Calculated properties

We ran r²SCAN+rVV10 on intermetallic Y5Rh2Pt2 (Pnma) and found that its calculated E_gap is 0.00 eV.
We ran HSE06 on LiCu7Mo3O16(ClO4) (P1) and found that its calculated E_gap is 2.82 eV.
We ran HSE06 on thallium tungsten oxide (Tl2WO4) (Fddd) and found that its calculated E_gap is 3.51 eV.
When lead bismuth oxide (PbBi2O4) (Pcc2) is calculated with HSE06, the calculated E_gap is 2.49 eV.
We ran HSE06 on Cs2InRhTe2Se2 (R-3m) and found that its calculated E_gap is 1.06 eV.
When Hf4Ta2PbB8Bi (Imm2) is calculated with r2SCAN, the calculated E_gap is 0.00 eV.
When In11Ga12Ge2P23 (P3m1) is calculated with HSE06, the calculated E_gap is 1.20 eV.
When Cs2LaTh5O11N (Pm) is calculated with HSE06, the calculated E_gap is 3.14 eV.
When gold aluminum titanium oxide (AuAl15Ti8O40) (Pm) is calculated with HSE06, the calculated E_gap is 3.24 eV.
We ran HSE06 on Hf2Al4C5 (R-3m) and found that its calculated E_gap is 0.00 eV.
When Rb3Cr7O12 (C2/m) is calculated with HSE06, the calculated E_gap is 3.72 eV.
When K3TaO4 (Pmn21) is calculated with HSE06, the calculated E_gap is 5.14 eV.
When strontium hafnium phosphide (SrHfP2) (R-3m) is calculated with HSE06, the calculated E_gap is 0.00 eV.
When strontium lanthanum indium sulfide (SrLaInS4) (Pnma) is calculated with HSE06, the calculated E_gap is 2.57 eV.
When W18O53(O2) (P-1) is calculated with HSE06, the calculated E_gap is 2.34 eV.
When potassium mercury selenide (K2HgSe2) (C2/m) is calculated with r²SCAN+rVV10, the calculated E_gap is 2.12 eV.
When sodium tantalum nitride (NaTaN2) (Pna21) is calculated with HSE06, the calculated E_gap is 3.92 eV.
When PbHg10RuSe4S8 (P1) is calculated with HSE06, the calculated E_gap is 1.13 eV.
We ran HSE06 on Ni3Al4O9 (C2/m) and found that its calculated E_gap is 4.64 eV.
We ran HSE06 on ordered Sc0.2Al0.8N (R3m) and found that its calculated E_gap is 4.51 eV. In experiments on Sc0.2Al0.8N (alloy, P63mc), the band gap is 5.0 eV (film, absorption edge from spectroscopic ellipsometry).
We ran HSE06 on Gd2Te2Se (R-3m) and found that its calculated E_gap is 1.56 eV.
We ran HSE06 with spin-orbit coupling on NiAs-type BeTe (P63/mmc) and found that its calculated E_gap is 0.00 eV. Experiment gives BeTe (F-43m) a band gap of 2.8 eV (indirect).
We ran r²SCAN+rVV10 on GeSiS3 (P-1) and found that its calculated E_gap is 1.57 eV.
When intermetallic CuAgAu2 (P4/mmm) is calculated with r2SCAN, the calculated E_gap is 0.00 eV.